DFT results

Formula	Symmetry	measured	Method	Calculated band gap [eV]
CaC2-type BaO2	-	-	HSE06 hybrid DFT	3.72
Fr4CdP2	P6_3/mmc, no. 194	-	HSE06 hybrid DFT	0.73
Cu3Sb	Cmcm	-	DFT (PBEsol)	0.00
Ba2HfTiO6	Amm2	BaHf0.5Ti0.5O3 (alloy, amorphous): optical gap 4.6 eV (film, spectroscopic ellipsometry)	HSE06 hybrid DFT	4.41
post-aragonite BaCO3	-	-	HSE06 hybrid DFT	6.47
KPtB	Cmce, no. 64	-	r2SCAN meta-GGA	0.00
MgAl2Te4	R-3m, no. 166	-	HSE06 hybrid DFT	1.35
Rb3YF6	I4/mmm, no. 139	-	HSE06 hybrid DFT	7.04
RbAgZnSb4	F222	-	HSE06 hybrid DFT	0.00
La2MoO6	I-42m, no. 121	band gap 3.65 eV (powder, absorption edge from reflection spectrum)	HSE06 hybrid DFT	5.00
NbGeSb	P4/nmm, no. 129	-	r2SCAN meta-GGA	0.00
TlInF6	R-3, no. 148	-	r2SCAN+rVV10	3.48
La2PCl	R-3m, no. 166	-	r2SCAN+rVV10	0.00
Li6Zr4S11	P-1, no. 2	-	DD-r2SCANH with spin-orbit coupling	2.06
AlReO4	P2/c, no. 13	-	r2SCAN meta-GGA	0.26
K2CdI2F2	I4/mmm, no. 139	-	HSE06 hybrid DFT	3.70
CsTaO3	Fd-3m, no. 227	-	HSE06 hybrid DFT	4.57
Cs2SnGeBr6	P2_1/m, no. 11	Cs2SnGeBr6 (alloy, Pm-3m): band gap 1.9 eV (diffuse reflectance)	DD-r2SCANH with spin-orbit coupling	5.02
BaSe3	P-421m	band gap 1.6 eV (powder, optical absorption edge)	DD-r2SCANH with spin-orbit coupling	2.07
TlOBr	R-3m, no. 166	-	HSE06 hybrid DFT	1.24
Se2Cl2	Pbcn, no. 60	-	r2SCAN+D4	2.11
KSr2Rh	P-3m1	-	r2SCAN meta-GGA	0.00
AuSbSe	Pca2_1, no. 29	-	r2SCAN+D4	0.41
GaS	Pnnm	GaS (P63/mmc): band gap 2.5 eV	r2SCAN meta-GGA	2.14